Calculated properties

| compound | symmetry | system | theory | remark | result | experiment |
|---|---|---|---|---|---|---|
| Y2PF3 | Cmmm | P = 2 GPa | GLLB-SC | - | computed min. direct gap 2.885 eV | - |
| 10H-silicon carbide | P3m1 | uniaxial strain ε = +1% along [1-100] | GLLB-SC | - | computed min. direct gap 4.377 eV | unstrained SiC (3C, F-43m): smallest direct gap 5.8 eV (X5v-X1c critical point transition, assigned with band calculation, reflectivity) |
| CdZrCSe | P3m1 | +2% uniaxial strain along [0001], other dimensions held | PBE | - | computed min. direct gap 1.123 eV | - |
| GeSi5C6 | P3m1 | - | HSE06 | - | computed min. direct gap 4.124 eV | - |
| Y2ScAlN4 | P4mm | - | PBEsol | - | enthalpy of formation -1.62 eV per atom | - |
| SbVSe4 | - | 2D slab | RPBE | - | computed band gap Eg 0.00 eV | - |
| MgPbO2 | P4/nmm | uniaxial strain ε = +0.8% along [001] | PBEsol | - | volume 18.1 Å^3/atom | - |
| Fe3CoNi2 | C2/m | uniaxial strain ε = +2% along [001] | r2SCAN | - | mean density of states in a window of roughly ±0.2 eV centred on EF 0.829 states/eV per atom; spin polarisation of the electronic states near the Fermi level -67.40 %; largest single-site spin moment (m_max) 2.922 Bohr magnetons | - |
| Ti2GeSi3 | C2 | - | PBEsol | - | d_min(Ti–first shell) 2.552 Å; longest Ti bond length in the first coordination shell 2.799 Å | - |
| CoNiSi4 | P4/mmm | - | r2SCAN | without LO-TO splitting | maximum zone-center phonon frequency (no LO-TO splitting) 438 cm-1 | - |
| HfTi4C2N3 | R3m | (0001) plane strained biaxially by +1% | PET-OMat-S (machine-learned potential) | - | strain-induced change in total energy 3.268 meV per atom; mean in-plane stress σ∥ (positive = tensile) 5.044 GPa | - |
| TiWSn4 | Fdd2 | +1.5% biaxial strain in the (001) plane | PBEsol | - | longest W bond length in the first coordination shell 2.936 Å; lattice strain perpendicular to the (001) planes -1.026 % | - |
| TaAl | C2/m | - | LAK | - | mean density of states in a window of roughly ±0.2 eV centred on EF 0.455 states/eV per atom | - |
| zinc-blende SnGe | - | P = 4 GPa | r2SCAN | - | volume 27.0 Å^3/atom | - |
| Rb2ScAgBr6 | Fm-3m | (111) plane strained biaxially by +3% | PBE | - | electron band mass 0.53 m_e | - |
| brookite (titania) | - | (010) plane strained biaxially by -1.6% | GFN1-xTB (tight binding) | - | volume 9.4 Å^3/atom | unstrained TiO2 (Pbca): volume 10.72 Å³/atom (diffraction) |
| AlN (aluminum nitride) | - | (0001) plane strained biaxially by +0.75% | PBE+D4 | - | volume 10.5 Å^3/atom | unstrained AlN (P63mc): volume 10.43 Å³/atom (diffraction) |
| InB2Sb3 | P3m1 | P = 1.5 GPa | rSCAN | - | mean density of states in a window of roughly ±0.2 eV centred on EF 0.367 states/eV per atom | - |
| Pd3Co | C2/c | - | r2SCAN | - | computed band gap Eg 0.00 eV | - |
| Co3Pd | R-3m | -3% biaxial strain in the (0001) plane | PBEsol | - | length of lattice vector a 2.480 Å; unit-cell parameter c 25.11 Å; crystallographic density Dx 10.55 g/cm^3; mean nearest-neighbour distance 2.443 Å; d_min(Pd–first shell) 2.480 Å; longest Pd bond length in the first coordination shell 2.642 Å | - |
| Ca2HfMnBi4 | P-4m2 | (001) plane strained biaxially by +0.75% | PBEsol | - | volume 27.1 Å^3/atom | - |
| AuBr (gold monobromide) | Fm-3m | - | optB88-vdW | - | incompressibility 54 GPa | - |
| Sr2ZrHfO6 | P4mm | - | PBEsol | - | electron band mass 0.55 m_e | - |
| NiZnGa2 | P-3m1 | - | PBEsol | - | volume 15.5 Å^3/atom | - |
| Ti3VSi4 | Pmmm | - | TPSS | - | mean density of states in a window of roughly ±0.2 eV centred on EF 0.625 states/eV per atom | - |
| InN (indium(III) nitride) | - | - | PBEsol | - | volume 15.5 Å^3/atom | volume 15.39 Å³/atom (diffraction) |
| 2H-tungsten disulphide | - | - | GFN1-xTB (tight binding) | doubtful: it relaxed to a cell whose proportions differ from the given one's by over 8% | elastic stiffness c33 81.89 GPa; elastic stiffness c44 12.42 GPa; Poisson's ratio (Hill) 0.256 | - |
| NbGe2 (niobium digermanide) | I4/mmm | - | PBEsol | doubtful: differences from other cells or methods may come from unequal k-meshes, smearings or other settings | lowest ω_opt(Γ) (< 0 if imaginary) 164.6 cm-1 | - |
| CrSBr (chromium sulfur bromide) | - | 2D slab, uniaxially strained in-plane by +1.2%, normal to a shortest lattice vector | WC | - | net magnetization 1.00 μ_B/atom | - |
| RuCo | P3m1 | (0001) plane strained biaxially by -2% | PBEsol | - | length of lattice vector a 2.562 Å; unit-cell parameter c 16.34 Å; crystallographic density Dx 11.44 g/cm^3; mean nearest-neighbour distance 2.497 Å; d_min(Co–first shell) 2.424 Å; longest Co bond length in the first coordination shell 2.562 Å | - |
| CoPdNi | I4mm | - | LAK | - | mean density of states in a window of roughly ±0.2 eV centred on EF 0.873 states/eV per atom; average band velocity magnitude at EF 3.443 10⁵ m/s; spin polarisation of the electronic states near the Fermi level -71.42 %; largest single-site spin moment (m_max) 2.185 Bohr magnetons | - |
| cubic LAO | - | (110) plane strained biaxially by -3% | SCAN | - | volume 10.3 Å^3/atom | unstrained LaAlO3 (Pm-3m): volume 11.08 Å³/atom (diffraction) |